Simulation summary

DFT (PBEsol) predicts that ilmenite-type LiNbO3 (space group R-3) (+1.5% shear strain between [1-100] and [11-20]) has a lowest zone-centre optic mode frequency (negative when imaginary) of 167.8 cm⁻¹.
DFT (r2SCAN) predicts that trigonal In<sub>3</sub>Ni<sub>2</sub> (space group P-3m1) has a volume per atom of 17.6 A^3/atom. As measured, it has a volume of 17.65 Å³/atom (diffraction).
DFT (PBEsol) predicts that WCo3In2 (space group P4/mmm) has a bulk modulus B of 182 GPa.
hybrid DFT (HSE06) gives tetragonal Ba<sub>2</sub>CaLaSb<sub>2</sub> (space group P-4m2) a volume per atom of 38.6 A^3/atom.
PBE0-1/3 gives monoclinic CsK<sub>2</sub>Rb<sub>3</sub>Te<sub>4</sub>Tl<sub>2</sub> (space group Pm) a volume per atom of 47.7 A^3/atom.
PET-MAD-S 1.6 (machine-learned potential) predicts that PbFCl-type FLaSe (space group P4/nmm) has a volume per atom of 20.7 A^3/atom.
MACE-MPA-0 (machine-learned potential) predicts that hexagonal O<sub>3</sub>Sc<sub>2</sub> (space group P6<sub>3</sub>/mmc) (in the unit cell of In<sub>2</sub>O<sub>3</sub>) (remark: without LO-TO splitting) has a maximum zone-center phonon frequency (no LO-TO splitting) of 549 cm⁻¹. Experiment gives unstrained O3Sc2 (Ia-3) a highest zone-centre phonon of 669 cm⁻¹ (powder, Raman).
PET-MAD-S 1.6 (machine-learned potential) predicts that orthorhombic InMg<sub>3</sub>Ni<sub>2</sub>Rh<sub>2</sub> (space group Fmmm) ((100)-plane biaxial strain: +3%, cell clamped out of plane) has a lowest zone-centre optic mode frequency (negative when imaginary) of 52.86 cm⁻¹.
hybrid DFT (HSE06) gives Ca2Bi2O7 (space group C2/m) a theoretical band gap of 2.58 eV.
hybrid DFT (HSE06) predicts that orthorhombic ordered AlP<sub>0.5</sub>As<sub>0.5</sub> (space group Pmn2<sub>1</sub>) has a theoretical band gap of 2.09 eV.
HSEsol predicts that hexagonal AuBaSn (space group P6<sub>3</sub>/mmc) (-0.75% (11-20) biaxial strain) has a volume per atom of 31.1 A^3/atom.
rMS-RPBEl gives Y2S (space group P63mc) a volume per atom of 26.4 A^3/atom.
DFT (r2SCAN) gives tetragonal AsBaRu (space group P4/nmm) (in the unit cell of BaRuP) an average nearest-neighbor distance ⟨d<sub>NN</sub>⟩ of 2.713 Å and an As-site bond length averaged over the 4 nearest neighbours of 2.416 Å.
DFT (r2SCAN) predicts that trigonal Au<sub>2</sub>Ga<sub>2</sub>Zn (space group P-3m1) (in the unit cell of Pt<sub>2</sub>ZnGa<sub>2</sub>) (remark: without LO-TO splitting) has a maximum zone-center phonon frequency (no LO-TO splitting) of 230 cm⁻¹.
DFT (r2SCAN) predicts that cubic Pd<sub>7</sub>Ti (space group Fm-3m) (+3% (001) biaxial strain) has an electronic DOS in a window of about ±0.2 eV centered on the Fermi energy of 0.948 states/eV per atom, a strain energy per atom of 11.68 meV atom⁻¹ and a mean in-plane stress (negative in compression) of 4.284 GPa.
PET-MAD-S 1.6 (machine-learned potential) gives monoclinic Ag<sub>4</sub>AuSn (space group C2) (ε_[001] = -2.4%, uniaxial) a volume per atom of 18.2 A^3/atom.